Simulation summary

We ran DFT-LDA on Heusler MnCo₂Sb and found that its density of states within about 0.2 eV of the Fermi level is 0.999 states/eV per atom, its mean Fermi velocity is 2.336 10⁵ m/s, its spin polarisation near the Fermi level is -52.24 % and its largest spin moment on one atom is 3.280 μB.
We ran DFT (PBEsol) on BiBaRb [P4/nmm, No. 129] and found that its mean electron mass is 0.21 m_e.
We ran vdW-DF3-opt2 on P8SeS3 [Cm] and found that its energy of formation is -0.09 eV/atom.
We ran DFT (PBEsol) on Al₂Ga₃P₃As₂ [R3m, No. 160] (remark: without LO-TO splitting) and found that its top optical phonon is 445 cm-1.
When AgPd₃Ta₂ [P4mm, No. 99] is calculated with DFT-LDA, the density of states within about 0.2 eV of the Fermi level is 0.567 states/eV per atom.
When In₂Sr₂O₅ [P4/mmm, No. 123] is calculated with DFT (PBEsol) (remark: without LO-TO splitting), the top optical phonon is 716 cm-1.
We ran r2SCAN meta-GGA on RhPt₂Fe [I-4m2, No. 119] (pressurized to 4 GPa) and found that its lattice constant a is 3.843 Å, its lattice constant c is 7.629 Å, its density is 16.18 g/cm³, its mean distance to the nearest neighbour is 2.707 Å and its mean distance from the Pt site to its 12 nearest neighbours is 2.711 Å.
We ran DFT (PBEsol) on GaTaHf [Ima2, No. 46] and found that its energy of formation is -0.37 eV/atom.
When SrBaF₂ [C2/m, No. 12] is calculated with BLYP, the highest zone-centre vibration of the computed cell is 288.0 cm⁻¹.
When MgRbSbI₆ [P312, No. 149] (pressurized to 8 GPa) is calculated with RS-DDH, the calculated band gap is 3.03 eV.
When L12 Co₃Ta [Pm-3m, No. 221] (+1.5% isotropic strain within the (001) plane) is calculated with SCAN, the density of states within about 0.2 eV of the Fermi level is 0.653 states/eV per atom, the mean Fermi velocity is 3.049 10⁵ m/s, the energy relative to the unstrained cell is 7.058 meV/atom and the mean in-plane stress, positive in tension is 6.255 GPa.
We ran r²SCAN+SOC on ZnAg₂GeSe₂Te₂ [C2, No. 5] and found that its energy of formation is -0.27 eV/atom.
We ran HSE06 hybrid DFT on GaAg₂BaS₄ [I-42m, No. 121] and found that its calculated band gap is 0.00 eV.
We ran PBEsol+D3(BJ) on lead tetrachloride [I-42m, No. 121] (pressurized to 1.5 GPa) and found that its calculated band gap is 0.80 eV.
We ran PET-OMat-S (machine-learned potential) on InTi₂ [Cmcm, No. 63] and found that its lowest optical phonon at the zone centre (negative if imaginary) is 28.13 cm⁻¹.
We ran DSH on TlKS₃ [Cmc2₁, No. 36] and found that its calculated band gap is 2.31 eV.
When SnGe₃C₂ [P3m1, No. 156] (-0.8% isotropic strain within the (0001) plane) is calculated with PET-OMAD-S (machine-learned potential), the volume is 16.5 Å³/atom.
When In₃Ba₂Ge [R-3m, No. 166] is calculated with WC, the density of states within about 0.2 eV of the Fermi level is 0.448 states/eV per atom.
When Sn₂Ni₃Cu₂ [R-3m, No. 166] (lattice parameters set to Au₂Ni₃Sn₂ values) is calculated with HSE06 hybrid DFT, the density of states within about 0.2 eV of the Fermi level is 0.384 states/eV per atom.
When PtSn₂S₃Se₃ [P3m1, No. 156] (uniaxially strained by -1.2% along [0001]) is calculated with PET-OMat-S+D3(BJ) (machine-learned potential) (remark: without LO-TO splitting), the top optical phonon is 320 cm-1.
We ran DFT-LDA on wolframite-type ScTaO4 [P2/c] (-3% uniaxial strain along [010], other dimensions held) and found that its energy relative to the unstrained cell is 9.083 meV/atom and its uniaxial stress, positive in tension is -7.754 GPa.
We ran r²SCAN+SOC on BeCaBaSb₂ [Cmc2₁, No. 36] and found that its volume is 30.1 Å³/atom.
When HgV2O6 (Pbca) is measured, the volume is 11.69 Å³/atom (293 K, diffraction). We ran PET-OMat-S (machine-learned potential) on mercury(II) metavanadate [C2/m, No. 12] and found that its volume is 15.6 Å³/atom.
We ran HSE06 hybrid DFT on SrMgPdSnGe [C2221] and found that its density of states within about 0.4 eV of the Fermi level is 0.331 states/eV per atom, its shear modulus (Hill average) is 28.47 GPa, its Young's modulus (Hill average) is 74.03 GPa, its highest zone-centre vibration of the computed cell is 284.2 cm⁻¹, its Poisson's ratio (Hill average) is 0.300 and its longitudinal speed of sound in a polycrystal is 4.111 km/s.